DFT results

At the GGA-PBEsol level, the Co-Mn-Ni compound CoMn$_{3}$Ni$_{4}$ in P4/mmm, tetragonal (+0.8% strain applied along the [110] axis) (remark: not the ground state) shows a net moment of 0.97 μB/atom. According to PBEsol+U, ilmenite NiTiO3 in R-3 (remark: not the ground state) has a net moment of 0.40 μB/atom. In experiments on NiTiO3 (R-3), the saturation moment per atom is 0.446 μB (in a saturating field, 1.5 K, pulsed-field magnetisation). At the r²SCAN level, the Pt-Ni compound PtNi$_{5}$ in Cmmm, orthorhombic shows a net moment of 0.71 μB/atom. At the rVV10+SOC level, CrSBr (chromium sulfide bromide) in Pmmn, orthorhombic shows a net moment of 1.00 μB/atom. Experiment gives it a saturation moment per atom of 0.9167 μB (orthorhombic layered van der Waals, single crystal, in a saturating field, magnetization). At the LDA (VWN) level, the Hf-Nb-Mn compound HfNb$_{2}$Mn$_{3}$ in P4/mmm, tetragonal shows a net moment of 0.00 μB/atom. According to r²SCAN, copper manganese arsenide (CuMnAs) in P4/nmm, tetragonal (biaxial ε$_{∥}$ = -2%, (001) plane) (remark: not the ground state; doubtful: it relaxed to a cell whose proportions differ from the given one's by over 8%) has a net moment of 1.44 μB/atom. According to TM, the Co-Fe-Sn compound Co$_{2}$FeSn in P4/mmm, tetragonal has a net moment of 1.40 μB/atom. In experiments on Co2FeSn (Fm-3m), the saturation moment per atom is 1.295 μB (film, 5 K, magnetometry). According to PBEsol+SOC, AlFeO3 in Amm2 (remark: not the ground state) has a net moment of 0.69 μB/atom. Measurements on AlFeO3 (orthorhombic, Pna21) find a saturation moment per atom of 0.08 μB (powder, approximate, spontaneous magnetization per Fe). According to GGA-PBEsol, NbReS$_{3}$Se in P3m1, trigonal has a net moment of 0.06 μB/atom. At the r²SCAN level, hafnium zirconium vanadium nitride (HfZr$_{2}$VN$_{4}$) in P2/m, monoclinic (keeping the HfZr$_{2}$TaN$_{4}$ lattice) shows a net moment of 0.23 μB/atom. According to HLE17, Sr2MnI6 in P-31m has a net moment of 0.56 μB/atom. At the AM05 level, V4GeSn3 in P-43m (remark: not the ground state) shows a net moment of 0.86 μB/atom. According to BLYP+SOC, the Co-Zn-Ga-Sn compound Co$_{6}$ZnGaSn$_{4}$ in P6/mmm, hexagonal has a net moment of 0.26 μB/atom. According to BEEF-vdW, HfVSi$_{2}$O$_{7}$ in C2, monoclinic has a net moment of 0.27 μB/atom. According to GGA-PBEsol, stannite copper manganese tin selenide (biaxial ε$_{∥}$ = +2%, (001) plane) has a net moment of 0.59 μB/atom. According to DFT-LDA, Sr2LaRuO6 in P-1 (remark: not the ground state) has a net moment of 0.30 μB/atom. According to HISS, CaNi4O8 in R-3m (-1.5% uniaxial strain along [0001]) has a net moment of 0.15 μB/atom. At the HSE12s level, the Fe-Ni-Ga compound Fe$_{2}$Ni$_{2}$Ga in R$\bar{3}$m, rhombohedral shows a net moment of 1.68 μB/atom. According to PBEsol+SOC, MnHfBr6 in R-3 has a net moment of 0.62 μB/atom. According to optB86b-vdW, L12 Mn3Ge in Pm-3m (-1% biaxial strain in the (001) plane) has a net moment of 1.26 μB/atom. Measurements on unstrained Mn3Ge (D0_22, I4/mmm) find a saturation moment per atom of 0.23 μB (298 K, composition Mn3.4Ge). According to WC, Ca4CdCuO6 in C2/m (remark: doubtful: the run may have ended in a false, metastable or unconverged electronic or spin state) has a net moment of 0.00 μB/atom. According to optB88-vdW, the Ta-Co compound TaCo$_{3}$ in Fmmm, orthorhombic has a net moment of 0.51 μB/atom. According to HSE, Zr3V3SiAs2 in P-62m has a net moment of 0.55 μB/atom. According to PBEsol+SOC, the Pt-Ni-Cu compound Pt$_{3}$Ni$_{2}$Cu in P4/mmm, tetragonal has a net moment of 0.30 μB/atom.